At the PET-OMat-S (machine-learned potential) level, rhombohedral Ga3YO6 (No. 146) shows a mean atomic volume of 11.1 Å³ per atom. At the SevenNet-0 (machine-learned potential) level, hexagonal GaInO3 (No. 194) (remark: without LO-TO splitting) shows a highest optical phonon frequency at Γ of 603 1/cm. At the PBE level, cubic zirconium silicate (ZrSiO4) (No. 216) shows an effective mass of electrons of 0.67 m_e. At the PBEsol level, ilmenite-type zinc metatitanate (under biaxial strain of +2.4% in the (11-20) plane) shows an E_strain of 9.180 meV per atom and a direction-averaged in-plane stress σip (positive for tension) of 5.990 GPa. At the GW (G₀W₀@PBE) level, tetragonal strontium carbide (No. 139) shows a computed bandgap of 3.59 eV. At the HSE06 level, a sheet of As2SeS2 (-2% biaxial strain in its plane) shows a computed minimum vertical band gap of 3.078 eV. According to PBE, monoclinic NiPd2PtSi4 (No. 6) (under biaxial strain of -1.5% in the (001) plane) has a cell parameter a of 5.436 angstrom, a lattice parameter b of 3.451 angstrom, a c-axis lattice parameter of 6.085 angstrom, a D_calc of 8.424 g/cm^3, a nearest-neighbor distance averaged over all atoms of 2.392 angstrom and a minimum first-shell distance around Ni of 2.355 angstrom. According to r²SCAN, cubic AlRuCo (No. 216) has a total magnetic moment per atom of 0.90 μB/atom. According to PET-OMat-S+D3(BJ) (machine-learned potential), orthorhombic ZnHgSTe (No. 25) (under biaxial strain of +0.8% in the (001) plane) (remark: without LO-TO splitting) has a highest optical phonon frequency at Γ of 241 1/cm. In experiments on unstrained Mg2SiO4 (spinel, Fd-3m), the highest zone-centre phonon is 837 cm⁻¹ (powder, micro-Raman). At the PBE+D3(BJ) level, cubic magnesium orthosilicate (Mg2SiO4) (No. 227) (+5.4% shear, axes [001] and [110]) (remark: without LO-TO splitting) shows a highest optical phonon frequency at Γ of 810 1/cm. At the LDA level, MgCuO2 (P3m1) shows an average DOS within approximately ±0.2 eV of the Fermi level of 0.675 states/eV per atom and a largest local magnetic moment (spin contribution) of 0.001 μ_B. According to LDA, orthorhombic Ga10Ni2ScY (No. 47) has a mean atomic volume of 15.8 Å³ per atom. At the PET-OMAD-S (machine-learned potential) level, monoclinic Al2GaN3 (No. 8) (under biaxial strain of +0.75% in the (010) plane) shows an E_strain of 1.410 meV per atom and a direction-averaged in-plane stress σip (positive for tension) of 2.815 GPa. At the rev-vdW-DF2 level, a 2D sheet of GeBiSbS4 (uniaxially strained in-plane by +4%, normal to a shortest lattice vector) shows an E_strain of 6.727 meV per atom and a 2D uniaxial stress σ (positive in tension) of 2.952 N/m. At the PBE level, tetragonal V4Co4Si7 (No. 139) shows a largest local magnetic moment (spin contribution) of 0.000 μ_B. At the PBE+D3(BJ) level, hexagonal W3NbS8 (No. 187) (under biaxial strain of +1.2% in the (0001) plane) shows a strain along the (0001) plane normal of -0.331 %. At the PBE level, Pt2SSe3 (P-1) (remark: doubtful: it includes the strain energy of another functional's geometry) shows a relative energy vs. P21/m ordering of 1.843 meV per atom. At the PET-OMat-S (machine-learned potential) level, VGeSi (F222) shows a bulk modulus B of 154 GPa. According to r²SCAN+D3(BJ), rhombohedral Bi8Se9 (No. 166) (at the lattice parameters of Bi8Te9) has a nearest-neighbor distance averaged over all atoms of 2.968 angstrom and a d_avg (Se site to first-shell neighbours) of 3.028 angstrom. At the PBEsol level, BaC2 (P6/mmm) shows a mean atomic volume of 11.9 Å³ per atom. At the PW91 level, In3GaPAs3 (R3m) (+3% uniaxial strain along [11-20]) shows a mean atomic volume of 28.1 Å³ per atom. At the PBE level, orthorhombic Mo2WNbGe8 (No. 47) (under uniaxial strain of -1% in the [100] direction) shows an average DOS within approximately ±0.4 eV of the Fermi level of 0.312 states/eV per atom, an E_strain of 0.969 meV per atom and a uniaxial stress σ (positive in tension) of -2.061 GPa. At the LDA (VWN) level, hexagonal MoTaSe2Te2 (No. 187) (under biaxial strain of +3.6% in the (0001) plane) shows an average DOS within approximately ±0.2 eV of the Fermi level of 0.600 states/eV per atom. According to revTPSS, ReMo3S4Se4 (Pm) has an average DOS within approximately ±0.4 eV of the Fermi level of 0.270 states/eV per atom. As measured, Tl (P63/mmc) has a = 3.45, c = 5.51 Å (hcp, 298 K). At the PBEsol level, Tl (P63/mmc) shows a nearest-neighbor distance averaged over all atoms of 3.378 angstrom, a cell parameter a of 3.491 angstrom, a c-axis lattice parameter of 5.422 angstrom and an avg. NN distance at the Tl site (12 neighbors) of 3.434 angstrom. At the PBE+D3(BJ) level, trigonal Nb2S2SeTe (No. 156) shows a mean atomic volume of 20.8 Å³ per atom. At the rev-vdW-DF2 level, tetragonal Sn3ZnO4 (No. 123) shows a mean atomic volume of 16.8 Å³ per atom. According to r²SCAN+rVV10, orthorhombic AlCd3Au3As (No. 25) has an average DOS within approximately ±0.2 eV of the Fermi level of 0.270 states/eV per atom. In experiments on SiO2 (hexagonal quartz-like), the density is 2.65 g/cm³. According to PBEsol, orthorhombic silica (SiO2) (No. 70) has a cell parameter a of 4.738 angstrom, a lattice parameter b of 9.483 angstrom, a c-axis lattice parameter of 14.80 angstrom, a D_calc of 2.400 g/cm^3 and a nearest-neighbor distance averaged over all atoms of 1.616 angstrom. At the PET-OMAD-S (machine-learned potential) level, rhombohedral RuMgAs2 (No. 160) shows a heat of formation of 0.11 eV/atom. At the r²SCAN level, a sheet of MnSb2Se2Te2 shows a total magnetic moment per atom of 0.71 μB/atom. Experimentally, HfC (Fm-3m) has a Debye temperature of 553 K (from elastic constants, per gram-atom basis, average or preferred value). According to SevenNet-0 (machine-learned potential), rock-salt hafnium carbide (No. 225) has a longitudinal sound velocity vl (polycrystalline) of 6.041 km s⁻¹, an isotropic aggregate VS of 3.475 km s⁻¹ and a Debye temperature (elastic) of 494.1 K.